{"compound": "tetragonal Ag6InSn", "space_group": "P4/mmm", "method": "PET-OMat-S (machine-learned potential)", "G_VRH [GPa]": 13.04, "modulus of elasticity (Hill average) [GPa]": 36.97, "elastic stiffness constant C11 [GPa]": 81.83, "elastic stiffness constant C12 [GPa]": 70.04, "elastic stiffness constant C13 [GPa]": 71.57, "elastic stiffness constant C33 [GPa]": 80.81}
{"compound": "rhombohedral Ga3Al2As4Bi", "space_group": "R3m", "method": "PET-OMat-S (machine-learned potential)", "G_VRH [GPa]": 30.00, "modulus of elasticity (Hill average) [GPa]": 76.14, "elastic stiffness constant C11 [GPa]": 101.0, "elastic stiffness constant C12 [GPa]": 33.53, "elastic stiffness constant C13 [GPa]": 29.50, "elastic stiffness constant C33 [GPa]": 107.6}
{"compound": "rhombohedral ordered AlTe0.5Se0.5", "space_group": "R3m", "method": "MACE-MPA-0+D3(BJ) (machine-learned potential)", "G_VRH [GPa]": 16.21, "modulus of elasticity (Hill average) [GPa]": 41.12, "elastic stiffness constant C11 [GPa]": 69.08, "elastic stiffness constant C12 [GPa]": 23.24, "elastic stiffness constant C13 [GPa]": 15.90, "elastic stiffness constant C33 [GPa]": 35.05}
{"compound": "rock-salt VN", "space_group": "Fm-3m", "method": "MACE-MPA-0 (machine-learned potential)", "G_VRH [GPa]": 93.99, "modulus of elasticity (Hill average) [GPa]": 254.5, "elastic stiffness constant C11 [GPa]": 496.6, "elastic stiffness constant C12 [GPa]": 187.4, "elastic stiffness constant C44 [GPa]": 66.57, "Hill-averaged Poisson ratio": 0.354, "experimental value": "shear modulus = 159 GPa (isotropic average), Young's modulus = 380 GPa (cubic, 298 K); VN (Fm-3m): C11 = 533 GPa (film, line-focus acoustic microscopy), C12 = 135 GPa (film, line-focus acoustic microscopy), Poisson's ratio = 0.256 (film, VRH average of measured elastic constants); VN (cubic, Fm-3m): C44 = 132 GPa (epitaxial single-crystal film on MgO(001), 2.6 um thick, SAW velocity directional variation)"}
{"compound": "cubic ordered Mg0.75Zn0.25O", "space_group": "Pm-3m", "method": "rigid-ion Morse (force field)", "G_VRH [GPa]": 103.5, "modulus of elasticity (Hill average) [GPa]": 258.8, "elastic stiffness constant C11 [GPa]": 299.8, "elastic stiffness constant C12 [GPa]": 109.4, "elastic stiffness constant C44 [GPa]": 109.4}
{"compound": "GeZrN2", "space_group": "P4/mmm", "method": "PET-OMat-S (machine-learned potential)", "G_VRH [GPa]": 79.64, "modulus of elasticity (Hill average) [GPa]": 208.1, "elastic stiffness constant C11 [GPa]": 307.2, "elastic stiffness constant C12 [GPa]": 115.8, "elastic stiffness constant C13 [GPa]": 105.2, "elastic stiffness constant C33 [GPa]": 346.2}
{"compound": "rhombohedral LiBiH6", "space_group": "R-3", "method": "AM05", "G_VRH [GPa]": 7.89, "modulus of elasticity (Hill average) [GPa]": 18.68, "elastic stiffness constant C11 [GPa]": 18.83, "elastic stiffness constant C12 [GPa]": 0.79, "elastic stiffness constant C13 [GPa]": 7.74, "elastic stiffness constant C33 [GPa]": 21.20}
{"compound": "monoclinic HfSn2TiO8", "space_group": "C2/m", "method": "SevenNet-l3i5 (machine-learned potential)", "G_VRH [GPa]": 89.87, "modulus of elasticity (Hill average) [GPa]": 232.8, "Hill-averaged Poisson ratio": 0.295, "polycrystalline P-wave velocity [km s⁻¹]": 6.787, "polycrystalline transverse sound velocity [km s⁻¹]": 3.657, "Debye temperature from elastic wave velocities [K]": 528.2}
{"compound": "monoclinic Ag2CuSn", "space_group": "P21/m", "method": "PET-OMat-S (machine-learned potential)", "G_VRH [GPa]": 18.78, "modulus of elasticity (Hill average) [GPa]": 52.40}
{"compound": "cubic ordered CdTe0.75Se0.25", "space_group": "Pm-3m", "method": "SevenNet-0 (machine-learned potential)", "G_VRH [GPa]": 16.78, "modulus of elasticity (Hill average) [GPa]": 45.28, "elastic stiffness constant C11 [GPa]": 72.78, "elastic stiffness constant C12 [GPa]": 38.75, "elastic stiffness constant C44 [GPa]": 16.62, "Hill-averaged Poisson ratio": 0.349}
{"compound": "anatase HfO2", "method": "MACE-MPA-0 (machine-learned potential)", "G_VRH [GPa]": 45.59, "modulus of elasticity (Hill average) [GPa]": 125.2, "energy difference ΔE with respect to the P21/c phase [meV/atom]": 4.67, "Hill-averaged Poisson ratio": 0.373, "polycrystalline P-wave velocity [km s⁻¹]": 5.253, "polycrystalline transverse sound velocity [km s⁻¹]": 2.361, "experimental value": "HfO2 (P21/c): shear modulus = 109.2 GPa (powder, sonic resonance at room temperature); HfO2 (monoclinic, P21/c): Young's modulus = 240 GPa (298 K); HfO2 (phase not stated): Poisson's ratio = 0.25 (bulk value)"}
{"compound": "cubic GeTe", "space_group": "Fm-3m", "method": "DFT-LDA", "G_VRH [GPa]": 48.81, "modulus of elasticity (Hill average) [GPa]": 114.3, "elastic stiffness constant C11 [GPa]": 176.8, "elastic stiffness constant C12 [GPa]": -1.42, "elastic stiffness constant C44 [GPa]": 31.86, "experimental value": "GeTe (R3m): shear modulus = 20 GPa (resonant ultrasound spectroscopy at room temperature), Young's modulus = 50.9 GPa (resonant ultrasound spectroscopy at room temperature)"}
{"compound": "trigonal CoAg3Cu2Sn6", "space_group": "P-3m1", "method": "MACE-MPA-0 (machine-learned potential)", "G_VRH [GPa]": 15.97, "modulus of elasticity (Hill average) [GPa]": 44.17, "elastic stiffness constant C11 [GPa]": 80.01, "elastic stiffness constant C12 [GPa]": 64.30, "elastic stiffness constant C13 [GPa]": 47.23, "elastic stiffness constant C33 [GPa]": 89.55}
{"compound": "Nb2NiCo3", "space_group": "P63/mmc", "method": "PET-OMat-S (machine-learned potential)", "G_VRH [GPa]": 76.55, "modulus of elasticity (Hill average) [GPa]": 203.1, "elastic stiffness constant C11 [GPa]": 336.5, "elastic stiffness constant C12 [GPa]": 137.3, "elastic stiffness constant C13 [GPa]": 125.2, "elastic stiffness constant C33 [GPa]": 309.7}
{"compound": "monoclinic ordered Cd0.5Zn0.5Cl2", "space_group": "C2/m", "method": "PBE+D3(BJ)", "G_VRH [GPa]": 10.72, "modulus of elasticity (Hill average) [GPa]": 27.72}
{"compound": "cubic CsPbF3", "method": "PET-MAD-S 1.6 (machine-learned potential)", "G_VRH [GPa]": 16.73, "modulus of elasticity (Hill average) [GPa]": 44.45, "elastic stiffness constant C11 [GPa]": 93.79, "elastic stiffness constant C12 [GPa]": 17.98, "elastic stiffness constant C44 [GPa]": 8.97, "Hill-averaged Poisson ratio": 0.329}